DFT results

1. KLiGa2S4 in I-4: PBE0 calculated VBM–CBM gap 4.4 eV
2. CrCdInF6 in P312: r²SCAN calculated VBM–CBM gap 2.7 eV
3. ordered Na0.5Li0.5AlO2 in R-3m, rhombohedral, 1 + 1 superlattice: GW (G0W0@r2SCAN) calculated VBM–CBM gap 8.5 eV
4. VMo2CrO6 in R3, at 8 GPa: HSE12s calculated VBM–CBM gap 0.0 eV
5. ordered Cd0.25Zn0.75S in R3m, rhombohedral, at 3 GPa: r²SCAN calculated VBM–CBM gap 2.2 eV [measured: Cd0.25Zn0.75S (alloy, P63mc): band gap 3.2 eV (film, optical absorption)]
6. rubidium niobate in P4mm, tetragonal, on the lattice of KNbO3: vdW-DF-cx calculated VBM–CBM gap 1.4 eV
7. CdGeBr6 in R-3, rhombohedral, on the lattice of CdSiBr6: HSE calculated VBM–CBM gap 1.6 eV
8. ordered In0.25Al0.75As in Amm2, orthorhombic, on the lattice of InAl3P4: HSE calculated VBM–CBM gap 1.7 eV
9. AgYAl in P63/mmc, hexagonal, on the lattice of MgYAl: HSE calculated VBM–CBM gap 0.0 eV
10. RhPdZnAl in P4mm, tetragonal, on the lattice of RhPdZnGa: HSE calculated VBM–CBM gap 0.0 eV
11. Sr6Ag3AlSn2 in C2, monoclinic, +1% uniaxial strain along [001]: HSE calculated VBM–CBM gap 0.0 eV
12. In2NSb in P3m1: HSE calculated VBM–CBM gap 0.0 eV